r²SCAN gives CrRh [Pmma] a formation energy of -0.16 eV per atom.
HSEsol predicts that vacancy-ordered double perovskite SnCs₂Br₆ has a formation energy of -1.38 eV per atom.
r²SCAN predicts that ordered Hf₀.₇₅Zr₀.₂₅O₂ [P1] has a computed band gap of 4.42 eV.
r2SCAN+U predicts that InNiKF₆ [P312] (remark: the magnetic order is undecided) has a magnetic moment of 0.22 μB per atom.
r²SCAN predicts that rocksalt MnN has a volume of 9.2 Å³ per atom.
r2SCAN+rVV10 gives CrCs₂S₂ [Ibam] a computed least direct gap of 0.91 eV.
r²SCAN predicts that MnTa3N4 [P2/c] has a volume of 10.6 Å³ per atom.
PBEsol+DMFT at 600 K with a fixed double counting, paramagnetic gives CoNi₂Ge [I4/mmm] (double counting: fixed, kelvin: 600) a paramagnet's gap by DMFT of 0.0 eV, a mass enhancement by DMFT of 2.2, an electronic heat capacity coefficient γ by DMFT, per formula unit of 23.9 mJ/(mol K²), a paramagnet's largest lasting local moment along one axis by DMFT of 0.8 μB and a largest instantaneous local moment along one axis by DMFT of 1.56 μB.
Measurements on Ga0.8Al0.2As (alloy, F-43m) find a band gap of 1.76 eV (film, low temperature, -400 mV bias, photocurrent onset). DD-r2SCANH with spin-orbit coupling gives ordered Ga₀.₈Al₀.₂As [I4̄] a computed band gap of 1.63 eV.
PBE gives Ag₂Mg₂EuBa [Pmn2₁] a density of 5.32 g/cm³, an energy above competing phases of 9 meV/atom, a cohesive energy of 2.22 eV/atom and a states at Fermi level of 0.79 per eV per atom.
PBE predicts that MnCr₂P [I4̄2m] has a density of 6.96 g/cm³, an energy above competing phases of 42 meV/atom, a cohesive energy of 4.25 eV/atom and a states at Fermi level of 1.01 per eV per atom.
r²SCAN predicts that FeCo₂LiS₄ [C2] has a largest atomic moment of 3.40 μB and a magnetisation of 0.00 T.
Experiment gives LiKSO4 (P63) a volume of 14.12 Å³/atom (diffraction). r²SCAN gives hexagonal LiKSO₄ a volume of 14.1 Å³ per atom.
r2SCAN+U predicts that Na2Fe(O2)(PO4) [P21/m] has a magnetic moment of 0.00 μB per atom.
r2SCAN+rVV10 gives Cu₃CsTe₂ [C2/m] a density of 6.39 g/cm³, an energy above competing phases of 30 meV/atom and a cohesive energy of 3.42 eV/atom.
r2SCAN+U+rVV10 gives MoFeO₄Br [P4/nmm] a volume of 17.6 Å³ per atom.
r²SCAN gives PdK₂As₂ [Cmcm] a volume of 29.4 Å³ per atom.
As measured, SnCoMn (P63/mmc) has a saturation moment per atom of 0.7 μB (Ni2In type). r²SCAN gives SnCoMn [P6₃/mmc] a largest atomic moment of 3.75 μB, a magnetisation of 1.17 T, a size of the spin polarisation at Fermi level of 12 % and a lead of parallel spins over the best other order of 24 meV per magnetic atom.
HSE06 predicts that Cu₂Na₄S₃ [Cm] has a computed least direct gap of 2.78 eV.
As measured, SrPd2As2 (I4/mmm) has an electron–phonon coupling constant of 0.443 (by McMillan's formula, inverted McMillan formula from Tc and the Debye temperature). linear response in PBEsol predicts that SrPd2As2 [I4/mmm] has an electron-phonon coupling λ of 0.65.
r²SCAN predicts that LuOF [R3̄m] has a formation energy of -4.13 eV per atom.
r²SCAN gives Sn₃Ru₅Mg₂ [C2/m] an energy above competing phases of 20 meV/atom and a states at Fermi level of 0.88 per eV per atom.
r²SCAN gives Al₃Na₄Si₃O₁₂Br [P4̄3n] a computed least direct gap of 5.31 eV.
r²SCAN gives Pt₂Th [P4/nmm] (non-spin-polarized) a density of 16.22 g/cm³, a cohesive energy of 7.03 eV/atom and a states at Fermi level of 0.354 per eV per atom.
In the lab, RuKO4 (I41/a) shows a volume of 17.03 Å³/atom (diffraction). r²SCAN gives scheelite-type RuKO₄ a volume of 16.8 Å³ per atom.
r²SCAN predicts that Pb₂Na₂CsCl₇ [I4/mmm] has a density of 3.76 g/cm³, an energy above competing phases of 45 meV/atom and a cohesive energy of 3.22 eV/atom.
HSE06, with the vacuum from r2SCAN predicts that BaLiSF(100) surface [P4/nmm] has an ionisation energy by HSE06 of 5.21 eV and an electron affinity by HSE06 of 0.60 eV.
r²SCAN gives CaH(BH4) [R3] a formation energy of -0.42 eV per atom.
r2SCAN+rVV10 gives CuLiS [P4/nmm] a volume of 14.2 Å³ per atom.
PBE gives B₇PO₁₂ [P1] a volume of 29.4 Å³ per atom.
r²SCAN gives Ga₂Co₄WZr [I4₁/amd] a density of 10.25 g/cm³, an energy above competing phases of -14 meV/atom, a cohesive energy of 5.06 eV/atom and a states at Fermi level of 0.17 per eV per atom.
r2SCAN+rVV10 predicts that UTh₃Sb₅ [P6₃/mcm] has a volume of 28.1 Å³ per atom.